Computed values

CsCl-type rhodium aluminide by BLYP -> average volume per atom 14.0 A^3/atom
Ti2InC MAX phase by LDA -> bulk modulus B 149 GPa; vs experiment: bulk modulus = 148 GPa (211 MAX phase, hexagonal, powder, 300 K, high-pressure synchrotron XRD in DAC)
zinc blende copper(I) iodide, crystal structure from r2SCAN with D4 dispersion by r2SCAN -> high-frequency dielectric constant ε_∞ 5.74; vs experiment: electronic permittivity = 5.5 (optical dielectric constant)
Pd2ZrSn [Fm-3m] by optB88-vdW -> formation energy -0.72 eV per atom
marcasite iron ditelluride by HSE06+D3 -> spin moment of iron 0.00 Bohr magnetons
Bi7 F11 O5 [C2, #5] by rev-vdW-DF2 -> formation energy -2.15 eV per atom
K4Si23 clathrate by B3LYP -> cell length a 10.389 Å; vs experiment: a = 10.3 Å (diffraction)
CrB-type yttrium monosilicide by MS2 -> formation energy -0.83 eV per atom; vs experiment: formation enthalpy = -135 kJ/mol (298 K)
MnPSe3 (manganese phosphorus triselenide) [R-3, #148], r2SCAN+rVV10 optimized structure by r2SCANh -> theoretical electronic band gap 2.37 eV; vs experiment: band gap = 2.5 eV
TiN (titanium nitride) by vdW-DF-cx (remark: without LO-TO splitting) -> highest Γ-point phonon frequency 537 cm⁻¹
B2 cesium chloride, r2SCAN+rVV10 optimized structure by r2SCAN+rVV10 with independent particles and G0W0's gap -> high-frequency dielectric constant ε_∞ 2.61; vs experiment: electronic permittivity = 2.6 (square of refractive index)
CsCl-type YIr by PBE+D3 -> average volume per atom 19.5 A^3/atom; vs experiment: volume = 19.65 Å³/atom (diffraction)
NiO (nickel oxide) [Fm-3m, #225] by vdW-DF3-opt2 -> TO phonon frequency at Γ 356 cm⁻¹; vs experiment: zone-centre TO phonon = 387 cm⁻¹ (298 K, neutron scattering)
CeCoIn5 [P4/mmm] by HSEsol -> spin moment of cerium 1.04 Bohr magnetons, spin moment of cobalt 1.77 Bohr magnetons
KPb2Cl5 [P21/c], on the r2SCAN+rVV10 structure by GLLB-SC (remark: it relaxed far from the starting structure) -> theoretical electronic band gap 5.91 eV; vs experiment: band gap = 4.79 eV (monoclinic)
tetragonal thallium indium diselenide [I4/mcm, #140] by r2SCAN -> G_iso 14.0 GPa, orientation-averaged Young's modulus 36.1 GPa, aggregate Poisson's ratio 0.285, c11 42.9 GPa, c12 16.9 GPa, c13 15.0 GPa; vs experiment: C11 = 42.11 GPa (single crystal, ultrasonic pulse-echo overlap), C12 = 12.59 GPa (single crystal, ultrasonic pulse-echo overlap), C13 = 8.93 GPa (single crystal, ultrasonic pulse-echo overlap)
gadolinium aluminate perovskite [Pnma, #62] by B3LYP -> c33 377 GPa, c44 142 GPa, c66 157 GPa
Ba1 Cu1 O5 Tm2 [Pnma, #62] by PBE+D3 -> formation energy -2.82 eV per atom
Au (gold) by revPBE+D3 -> bulk modulus B 171 GPa; vs experiment: bulk modulus = 173.2 GPa (300 K)
KOH (potassium hydroxide) [P2_1/c, #14] by r2SCAN -> average volume per atom 13.6 A^3/atom; vs experiment: volume = 14.04 Å³/atom (diffraction)
TlTiO(PO4) [Pna21] by r2SCAN+D4 -> low-frequency dielectric constant 27.4
beta-gallium(III) selenide [Cc, #9] by PBEsol -> cell length a 6.658 Å, cell length b 11.678 Å, cell length c 6.641 Å, interaxial angle β 108.72 °; vs experiment: a = 6.66 Å (diffraction structure determination, on the paper's own axes)
B19 TiPt by B3LYP -> spin moment of titanium 0.44 Bohr magnetons
InAs (indium arsenide) by B3LYP -> cell length a 6.210 Å; vs experiment: a = 6.06 Å (unstrained)